crystal & space group & case & theory & remark & volume [Å³/atom] & experimental value \\
\hline
AlHNaP & P6$_{3}$mc & at 2.5 GPa & DFT-r2SCAN & - & 16.4 & - \\
CsLuTe$_{2}$ & R-3m & - & DFT (LDA) & - & 35.1 & - \\
AlIn$_{2}$P$_{3}$ & P6$_{3}$22 & - & PET-OMat-S (machine-learned potential) & - & 20.0 & - \\
O$_{6}$Ra$_{2}$SZn & Fm-3m & - & DFT (LDA) & - & 12.1 & - \\
Hg$_{2}$SSe & Cmmm & - & PBEsol+D3 & - & 27.8 & - \\
C$_{3}$NTi$_{4}$ & Pm-3m & - & DFT (LDA) & - & 9.5 & - \\
Cd$_{4}$O$_{3}$Te & P-43m & - & DFT-PBEsol & - & 19.5 & - \\
BLaNNi & P4/nmm & - & DFT (LDA) & - & 12.4 & volume 13.29 Å³/atom (diffraction) \\
AgF$_{2}$K & R-3m & - & DFT (LDA) & - & 18.2 & - \\
BrC$_{3}$N & P2$_{1}$/m & - & rVV10 & doubtful: it relaxed to a cell whose proportions differ from the given one's by over 8% & 18.4 & - \\
BaMgOPo & P63mc & +1% biaxial strain in the (0001) plane & DFT-r2SCAN & - & 28.9 & - \\
Ag$_{3}$Bi$_{2}$Ce & P-3m1 & - & DFT-r2SCAN & - & 25.0 & - \\
ScInAlN3 & P-3m1 & - & DFT-PBEsol & - & 10.7 & - \\
BaCd$_{2}$Cs$_{2}$Se$_{4}$ & C2/m & +3.6% uniaxial strain along [100] & BEEF-vdW & - & 38.5 & - \\
nickel metasilicate & R3c & - & DFT-r2SCAN & - & 8.4 & - \\
Cu$_{2}$Si$_{2}$Yb & I4/mmm & - & DFT-PBEsol & - & 15.4 & - \\